CaTeO3 in P2_1/m by BLYP → calculated energy gap 2.94 eV
cinnabar-type HgTe by HSE06 → calculated energy gap 1.11 eV; vs experiment: HgTe (F-43m): band gap = 0.0 eV (300 K)
3C-SiC by WC (remark: doubtful: it includes the strain energy of another functional's geometry) → total-energy difference E − E_P63mc 0.97 meV atom⁻¹
ordered Ta0.5Nb0.5N in Imm2, +2% [001] uniaxial strain by AM05 (remark: doubtful) → N(E) within ~0.2 eV of EF 0.072 states/eV per atom
MoTi4N5 in R-3m, +3% strain along [0001], no Poisson relaxation by PBE → calculated energy gap 0.00 eV
Ti2PbCaO6 in I4mm by PBE0 → calculated energy gap 4.13 eV
ordered GeS0.5Se0.5 in Pmn2_1, under an applied pressure of 3 GPa by optB88-vdW → calculated energy gap 0.72 eV; vs experiment: GeS0.5Se0.5 (alloy, Pnma) at ambient pressure: band gap = 1.28 eV (optical absorption)
TlI, 2D sheet, +0.5% equibiaxial in-plane strain by HSE06@PBE → calculated energy gap 3.35 eV